Calculated properties

| Compound | Symmetry | System | experimental value | Theory | Remark | Volume per atom [A^3/atom] |
|---|---|---|---|---|---|---|
| Ni2FeMn | Pmmm, #47 | (001) in-plane biaxial strain of +1.6% | - | MEAM (force field) | not the ground state | 11.8 |
| NiO | R-3m, #166 | - | NiO (Fm-3m): volume 9.12 Å³/atom (diffraction) | PET-OMat-S (machine-learned potential) | - | 9.4 |
| Pb4PtO6 | R-3c | - | - | SevenNet-l3i5 (machine-learned potential) | - | 17.9 |
| Cd3B2Sn3C2 | P-6m2, #187 | - | - | DFT (PBE) | - | 18.4 |